PET-OMat-S (machine-learned potential) run on ordered AlP0.5As0.5 in R3m, No. 160 finished: minimum optical phonon frequency ω_min at the Γ point (imaginary modes negative) = 86.56 cm^-1
GGA-PBEsol run on anti-NiAs-type niobium nitride finished: atomic volume = 10 A^3/atom [experiment: volume = 10.55 Å³/atom (diffraction)]
GGA-PBEsol run on W3Mo in Cmmm finished: N(E) within ~0.2 eV of E_F = 0.496 states/eV per atom
GFN1-xTB (tight binding) run on Pb2GeSi9C12 in P3m1, No. 156 (remark: doubtful) finished: hole effective mass (harmonic mean over directions) = 1.430 m0
LDA run on 2H ε-gallium selenide, ultrathin sheet, 3-layer finished: electron affinity (EA) = 4.4 eV [experiment: GaSe (phase not stated): electron affinity = 3.35 eV]
GGA-PBEsol run on NiPdGe2 in Pmn2_1, No. 31 finished: atomic volume = 15 A^3/atom
PBE+D3(BJ) run on LiSbSe2, sulfur dopant on a selenium site (SSe) (6-fold site) in a sheet, 1 out of 16 (remark: doubtful: it includes the strain energy of another functional's geometry) finished: substitution energy E_sub = -0.2 eV
GGA-PBEsol run on InGa2Sb3(11-20) slab in P3m1, No. 156, 4.4 Å slab finished: average nearest-neighbour interatomic distance = 2.640 Å, film thickness t from the outermost nuclear positions = 3.074 Å, shortest interatomic contact = 2.605 Å
GGA-PBEsol run on SnSi2Ge3(11-20) slab in P3m1, No. 156, H-terminated 8.0 Å slab finished: VBM depth below vacuum = 4.5 eV
SevenNet-l3i5 (machine-learned potential) run on ordered In0.5Al0.5N in I-42d, No. 122, lead dopant on an indium site (PbIn), 1 out of 8 finished: substitution energy E_sub = 2.0 eV
GGA-PBEsol run on V2LiNaO6(001) slab in C2/c, No. 15, 10.7 Å slab finished: average nearest-neighbour interatomic distance = 1.781 Å, film thickness t from the outermost nuclear positions = 9.710 Å, shortest interatomic contact = 1.629 Å
GGA-PBEsol run on hcp silver in P6_3/mmc, No. 194 finished: lattice parameter a = 2.870 Å, lattice parameter c = 4.678 Å [experiment: a = 2.93, c = 4.79 Å (diffraction)]
LDA run on ordered ZnS0.5Se0.5(010) slab in Cm, No. 8, 7.8 Å slab finished: calculated direct band gap = 2.637 eV
r²SCAN run on ordered Cd0.5Zn0.5Te in P1, No. 1, aluminum dopant on a zinc site (AlZn) (site 2 of 2), 1 out of 8 finished: lattice parameter a = 4.454 Å, lattice parameter b = 7.779 Å, lattice parameter c = 7.861 Å, mean distance between the dopant and its 4 nearest neighbours = 2.674 Å, relative change in mean atomic volume = 1.258 %
GGA-PBEsol run on Zr4CdSnC2 in P-6m2, Bi substituting for Sn, 1 in 4 (remark: doubtful: it includes the strain energy of another functional's geometry) finished: substitution energy E_sub = 0.5 eV
GGA-PBE run on ordered ZnS0.8Se0.2(010) slab in Cm, No. 8, 7.7 Å slab finished: electron affinity (EA) = 3.5 eV
GGA-PBEsol run on FeMoP(001) slab in Pnma, No. 62, 13.3 Å slab (remark: doubtful) finished: average nearest-neighbour interatomic distance = 2.279 Å, film thickness t from the outermost nuclear positions = 11.89 Å, shortest interatomic contact = 2.194 Å
PBE+D3(BJ) run on Ge5SiAsP5 in Cm, No. 8 (remark: without LO-TO splitting) finished: highest-frequency Γ mode without LO–TO splitting = 473 cm^-1
GGA-PBE run on FeRu(110) slab in Pm-3m, No. 221, 8.4 Å slab finished: average nearest-neighbour interatomic distance = 2.532 Å, film thickness t from the outermost nuclear positions = 6.572 Å, shortest interatomic contact = 2.487 Å
r2SCAN+rVV10 run on βII-lithium orthovanadate (remark: doubtful: it includes the strain energy of another functional's geometry) finished: formation enthalpy = -2.6 eV atom⁻¹
MACE-MPA-0+D3(BJ) (machine-learned potential) run on Hg7S2Te5 in Cm finished: bulk modulus B_0 = 39 GPa
LDA run on ordered Ge0.5Si0.5O2(100) slab in P-42_1m, No. 113, 6.5 Å slab finished: VBM depth below vacuum = 8.9 eV
SCAN run on rutile tin dioxide(110) slab in P4_2/mnm, No. 136, 13.5 Å slab finished: VBM depth below vacuum = 7.9 eV [experiment: SnO2 (P42/mnm): ionisation energy = 8.6 eV]
vdW-DF-cx run on BiScSb2Se3Te3, lead dopant on an antimony site (PbSb) (next to 2 Se and 4 Te) in a sheet, 1 out of 4 (remark: doubtful) finished: work function = 5.8 eV
r2SCAN+D3(BJ) run on ordered Sb2Se1.5Te1.5 in Cm, No. 8 finished: lattice parameter a = 20.21 Å, lattice parameter b = 4.152 Å, lattice parameter c = 7.189 Å, theoretical density = 6.137 g/cm^3, average nearest-neighbour interatomic distance = 2.914 Å, β angle of the conventional unit cell = 96.84 °
GGA-PBEsol run on L12 NiFe3(111) slab in Pm-3m, No. 221, 4.0 Å slab finished: N(E) within ~0.2 eV of E_F = 1.175 states/eV per atom, spin polarization near E_F = -69.16 %, maximum site-projected spin moment = 2.624 μ_B
RPBE run on Ru4Pb4O13 in I-4m2, neutral Pb vacancy, 42-atom cell finished: N(E) within ~0.4 eV of E_F = 0.551 states/eV per atom
LDA run on SnPb4Se5 in I4/mmm, No. 139, indium dopant on a lead site (InPb) (site 1 of 2), 12.5% In doping finished: calculated E_LUMO − E_HOMO = 0.000 eV
CHGNet 0.3.0 (machine-learned potential) run on ordered Al0.75In0.25P in P-43m, No. 215 finished: polycrystalline shear modulus in the Voigt-Reuss-Hill approximation = 13.82 GPa, Young's modulus (Voigt–Reuss–Hill average) = 38.84 GPa, mixing enthalpy with respect to F-43m InP and F-43m AlP = -25.51 meV/atom, ν_H = 0.405, calculated Vickers hardness (empirical relation) = 2.087 GPa, longitudinal wave speed c_L in a polycrystal = 5.346 km s⁻¹
GGA-PBEsol run on titanium diantimonide (TiSb2) in I4/mcm, No. 140, (101) surface, 4.3 Å slab finished: work function = 4.5 eV
GGA-PBEsol run on Sn3Si2GeO12 in P2, No. 3 (remark: doubtful: it includes the strain energy of another functional's geometry) finished: formation enthalpy = -1.8 eV atom⁻¹
GGA-PBEsol run on In2Al2GaSb5 in Cm, No. 8 finished: atomic volume = 31 A^3/atom